{"formula": "Cu3CdTi4O12", "sg": "Im-3", "xc": "r²SCAN+U", "mean atomic volume [Å3/atom]": 10.1, "experiment": "volume 10.09 Å³/atom (diffraction)"}
{"formula": "BaNb2Xe5F22", "sg": "Fmmm", "xc": "r²SCAN", "mean atomic volume [Å3/atom]": 19.4}